First-principles data

[DFT-PBEsol] ordered W0.125Mo0.875 (P2/m, no. 10), [001], [010] shear strain component = +3.6%: DOS within ~0.2 eV of EF = 0.631 states/eV per atom, E_strain = 7.254 meV atom⁻¹, shearing stress (τ) = 4.332 GPa
[DFT-PBE] KAgAlF5 (Pmmm, no. 47), [001], [100] shear strain component = +2.25%: calculated Eg (direct) = 3.292 eV
[DFT-PBE] ordered In0.5Sc0.5N (P4/mmm, no. 123): bulk modulus B = 177 GPa
[PBE+U] Cd2CrMnF10 (P21/c, no. 14): max. atomic spin moment ms = 3.840 μB
[rev-vdW-DF2] Ge2BiGaTe5 (P3m1, no. 156), P3m1 ordering, 10% unlike pairs: DOS within ~0.4 eV of EF = 0.346 states/eV per atom, ΔE relative to the P3m1 ordered structure (20% unlike pairs) = 7.732 meV atom⁻¹
[RPBE] ordered Sn1.5Ge1.5N4 (C2, no. 5), -0.5% uniaxial strain parallel to [100]: calculated Eg (direct) = 0.747 eV
[SevenNet-0+D3(BJ) (machine-learned potential)] LuScAl2O6 (P21/c, no. 14): lowest zone-center optical phonon frequency (negative if imaginary) = -80.35 cm^-1
[DFT-PBEsol] Be3ZnO4 (I-42m, no. 121): static k value = 8.1
[DFT-PBEsol] monoclinic tungstia (P21/c, no. 14), -1% uniaxial strain parallel to [010]: unit cell dimension a = 7.586 Å, length of lattice vector b = 7.423 Å, cell length c = 7.718 Å, mass per unit volume = 7.087 g/cm3, mean nearest-neighbour distance = 1.811 Å, d_min(W–first shell) = 1.786 Å [observed: WO3 (monoclinic, P21/c): a = 7.297, b = 7.528, c = 7.68 Å (powder, P21/n setting, XRD Rietveld refinement, on the paper's own axes); unstrained WO3 (P21/c): density 7.3 g/cm³]
[PET-OMat-S (machine-learned potential)] TaMo2ReS8 (P2/m, no. 10) (remark: doubtful: it includes the strain energy of another functional's geometry): E_form = -0.60 eV per atom
[DFT-PBE] Mg3Cd4S2Se5 (R3m, no. 160): mass per unit volume = 4.242 g/cm3, mean nearest-neighbour distance = 2.586 Å, unit cell dimension a = 4.264 Å, cell length c = 73.19 Å, mean bond length between the Cd site and its 4 nearest neighbours = 2.642 Å
[DFT-PBE] Zr2O3S (Pmm2, no. 25), (001) plane strained biaxially by +2%: unit cell dimension a = 4.036 Å, length of lattice vector b = 7.390 Å, cell length c = 6.908 Å, mass per unit volume = 4.231 g/cm3, mean nearest-neighbour distance = 2.117 Å, d_min(S–first shell) = 2.586 Å